First-principles data

Task: estimate the SevenNet-l3i5 (machine-learned potential) result for Y8Ni [P-62m].
Answer: mean atomic volume 29.8 Å^3/atom

Task: estimate the DFT-HSE06 result for ZrV2 [P6/mmm].
Answer: calculated bandgap 0.00 eV
Measurements on ZrV2 (Fd-3m) find a band gap of 0 eV (a metal, no gap).

Task: estimate the PET-OMAD-S+D3(BJ) (machine-learned potential) result for methyl cyanide [P21/c] (under 3 GPa).
Answer: mean atomic volume 7.9 Å^3/atom
Experimentally, C2H3N (P21/c) at ambient pressure has a volume of 11.06 Å³/atom (201 K, diffraction).

Q: What does DFT-HSE06 give for Au6NiBi [P4/mmm] (on the lattice of Pd6NiBi)?
A: The electronic density of states near the Fermi level (within about 0.2 eV) is 0.252 states/eV per atom, the isotropic shear modulus μ (Hill approximation) is 37.83 GPa, the E_Hill is 108.2 GPa, the C11 is 287.7 GPa, the C12 is 245.9 GPa and the C13 is 244.7 GPa.